{"formula": "R-phase bismuth ferrite", "xc": "HSE06", "calculated widest DOS gap near the Fermi level E_F [eV]": 3.443, "calculated electronic gap between occupied and empty levels [eV]": 3.443, "largest local magnetic moment (spin contribution) [μB]": 4.065, "measured": "ordered moment 3.9 μB (for Fe, give or take 0.2, including the spin that spreads onto neighbouring oxygen, at 5 K, by inelastic neutron scattering, on a single crystal)"}
{"formula": "CsBC4N4", "sg": "C2/c", "case": "neutral B vacancy, 40-atom cell", "xc": "PBEsol", "calculated widest DOS gap near the Fermi level E_F [eV]": 4.331, "calculated electronic gap between occupied and empty levels [eV]": 0.393}
{"formula": "LiH2OCl", "sg": "Pmma", "case": "phosphorus-on-oxygen substitution, site fraction 1/8", "xc": "BLYP", "calculated widest DOS gap near the Fermi level E_F [eV]": 2.472, "calculated electronic gap between occupied and empty levels [eV]": 1.138}
{"formula": "chalcopyrite silver gallium selenide", "case": "rhodium-on-silver substitution, site fraction 1/8", "xc": "HSE12", "calculated widest DOS gap near the Fermi level E_F [eV]": 1.176, "calculated electronic gap between occupied and empty levels [eV]": 1.176, "total spin magnetic moment of the cell [μB]": 0.001, "largest local magnetic moment (spin contribution) [μB]": 0.001, "measured": "undoped AgGaSe2 (I-42d): band gap 1.8 eV (powder, optical band gap)"}
{"formula": "CdHg2Zn3Te6", "sg": "Pm", "xc": "HSE06", "calculated widest DOS gap near the Fermi level E_F [eV]": 1.133, "calculated electronic gap between occupied and empty levels [eV]": 1.133}
{"formula": "KCu2TaSe4", "sg": "Pm", "case": "neutral argon in an interstitial position, cell size N_atoms = 32", "xc": "HSE06", "calculated widest DOS gap near the Fermi level E_F [eV]": 2.617, "calculated electronic gap between occupied and empty levels [eV]": 2.617}
{"formula": "Sn2Nb2O7", "sg": "C2/m", "case": "gallium-on-tin substitution, 25% Ga-doped", "xc": "HSE06", "calculated widest DOS gap near the Fermi level E_F [eV]": 1.386, "calculated electronic gap between occupied and empty levels [eV]": 1.386, "total spin magnetic moment of the cell [μB]": 1, "measured": "undoped Sn2Nb2O7 (pyrochlore, Fd-3m): band gap 2.4 eV"}
{"formula": "MgC2", "sg": "P42/mnm", "case": "Zr substituting for Mg, 1 in 16", "xc": "GW (G₀W₀@r²SCAN)", "calculated widest DOS gap near the Fermi level E_F [eV]": 2.624, "calculated electronic gap between occupied and empty levels [eV]": 1.034}